Task: estimate the DFT-PBEsol result for GeSi3 [P-4m2].
Answer: unit-cell edge length a 3.879 angstrom, lattice parameter c 5.479 angstrom, crystallographic density D_x 3.160 g/cc, mean distance to the closest neighbouring atom 2.366 angstrom, shortest bond length from Si to its first coordination sphere 2.358 angstrom and largest Si–ligand distance in the first coordination shell 2.391 angstrom

Q: What does DFT-PBE give for InGaPAs [Cm] (-0.75% biaxial strain in the (001) plane)?
A: The unit-cell edge length a is 13.59 angstrom, the b-axis lattice constant is 4.095 angstrom, the lattice parameter c is 7.214 angstrom, the crystallographic density D_x is 4.871 g/cc, the mean distance to the closest neighbouring atom is 2.464 angstrom and the shortest bond length from As to its first coordination sphere is 2.454 angstrom.

Q: What does PBE+D3(BJ) give for AlB5As6 [Amm2]?
A: The unit-cell edge length a is 7.036 angstrom, the b-axis lattice constant is 3.458 angstrom, the lattice parameter c is 18.36 angstrom, the crystallographic density D_x is 3.944 g/cc, the mean distance to the closest neighbouring atom is 1.983 angstrom and the shortest bond length from As to its first coordination sphere is 1.888 angstrom.

Task: estimate the DFT-r2SCAN result for NiAg11Sn3Sb [Pm] (-3% biaxial strain in the (100) plane).
Answer: unit-cell edge length a 5.419 angstrom, b-axis lattice constant 4.604 angstrom, lattice parameter c 11.72 angstrom, crystallographic density D_x 9.792 g/cc, mean distance to the closest neighbouring atom 2.802 angstrom and shortest bond length from Sb to its first coordination sphere 2.585 angstrom

Q: What does DFT-PBEsol give for Na2TiO3 [C2/c]?
A: The unit-cell edge length a is 5.301 angstrom, the b-axis lattice constant is 9.185 angstrom, the lattice parameter c is 10.90 angstrom, the crystallographic density D_x is 3.601 g/cc, the mean distance to the closest neighbouring atom is 2.070 angstrom and the β (conventional cell) is 99.67 °.
In the lab, Na2TiO3 (phase not stated) shows a density of 3.19 g/cm³.

Task: estimate the DFT-PBE result for MnFeNi6 [P4/mmm] (+0.8% uniaxial strain along [001]).
Answer: unit-cell edge length a 3.549 angstrom, lattice parameter c 7.172 angstrom, crystallographic density D_x 8.511 g/cc, mean distance to the closest neighbouring atom 2.503 angstrom, shortest bond length from Ni to its first coordination sphere 2.501 angstrom and largest Ni–ligand distance in the first coordination shell 2.545 angstrom

Q: What does DFT-r2SCAN give for Hf2Ta3NbC6 [Pm]?
A: The unit-cell edge length a is 5.540 angstrom, the b-axis lattice constant is 3.197 angstrom, the lattice parameter c is 7.821 angstrom, the crystallographic density D_x is 12.76 g/cc, the mean distance to the closest neighbouring atom is 2.245 angstrom and the β (conventional cell) is 90.01 °.

Q: What does DFT-PBEsol give for Zn2SiO4 [I-42d] (+1.2% uniaxial strain along [001])?
A: The unit-cell edge length a is 6.998 angstrom, the lattice parameter c is 6.515 angstrom, the crystallographic density D_x is 4.639 g/cc, the mean distance to the closest neighbouring atom is 1.738 angstrom, the shortest bond length from O to its first coordination sphere is 1.649 angstrom and the largest O–ligand distance in the first coordination shell is 1.649 angstrom.
Experiment gives unstrained Zn2SiO4 (I-42d) a = 7.007, c = 6.464 Å (diffraction structure refinement). Experiment gives unstrained Zn2SiO4 (willemite, R-3) a density of 4 g/cm³ (specific gravity).

Task: estimate the rVV10 result for Ge2SnMgO4 [P4mm].
Answer: unit-cell edge length a 3.817 angstrom, lattice parameter c 8.856 angstrom, crystallographic density D_x 4.535 g/cc, mean distance to the closest neighbouring atom 2.089 angstrom, shortest bond length from Ge to its first coordination sphere 2.124 angstrom and largest Ge–ligand distance in the first coordination shell 2.141 angstrom

Task: estimate the DFT-PBE result for HfTiSi2 [Pmc21] (+0.75% biaxial strain in the (001) plane).
Answer: unit-cell edge length a 3.747 angstrom, b-axis lattice constant 5.181 angstrom, lattice parameter c 6.706 angstrom, crystallographic density D_x 7.208 g/cc, mean distance to the closest neighbouring atom 2.549 angstrom and shortest bond length from Ti to its first coordination sphere 2.656 angstrom

Task: estimate the PBE+U result for orthorhombic La327 [Cmcm].
Answer: unit-cell edge length a 20.24 angstrom, b-axis lattice constant 5.613 angstrom and lattice parameter c 5.469 angstrom
Experiment gives La3Ni2O7 (Cmcm) a = 5.405, b = 5.454, c = 20.517 Å (2222 bilayer Ruddlesden-Popper polymorph, single crystal, 295 K, Amam setting, single-crystal X-ray diffraction, on the paper's own axes).

Task: estimate the DFT-PBEsol result for γ-TiCu (at 20 GPa).
Answer: unit-cell edge length a 2.962 angstrom, lattice parameter c 5.654 angstrom, crystallographic density D_x 7.462 g/cc, mean distance to the closest neighbouring atom 2.475 angstrom, shortest bond length from Cu to its first coordination sphere 2.436 angstrom and largest Cu–ligand distance in the first coordination shell 2.636 angstrom
In experiments on TiCu (θ-TiCu, P4/nmm) at ambient pressure, a = 3.118, c = 5.921 Å. In experiments on TiCu (amorphous) at ambient pressure, the density is 6.25 g/cm³.

Q: What does DFT-PBE give for Sc6InN7 [R-3m]?
A: The unit-cell edge length a is 3.215 angstrom, the lattice parameter c is 54.84 angstrom, the crystallographic density D_x is 4.897 g/cc and the mean distance to the closest neighbouring atom is 2.262 angstrom.

Task: estimate the DFT-PBEsol result for sodium lanthanum titanate (NaLaTi2O6) [I-42m] (-1.5% uniaxial strain along [001]).
Answer: unit-cell edge length a 5.430 angstrom, lattice parameter c 7.680 angstrom, crystallographic density D_x 5.186 g/cc, mean distance to the closest neighbouring atom 2.044 angstrom, shortest bond length from Ti to its first coordination sphere 1.920 angstrom and largest Ti–ligand distance in the first coordination shell 1.953 angstrom

Task: estimate the PBE+U result for EuRh4B [P6/mmm].
Answer: unit-cell edge length a 5.491 angstrom and lattice parameter c 7.276 angstrom

Q: What does DFT-PBEsol give for AgCuAs2S2 [Pmc21]?
A: The unit-cell edge length a is 3.827 angstrom, the b-axis lattice constant is 5.656 angstrom, the lattice parameter c is 11.49 angstrom, the crystallographic density D_x is 5.146 g/cc, the mean distance to the closest neighbouring atom is 2.300 angstrom and the shortest bond length from Cu to its first coordination sphere is 2.263 angstrom.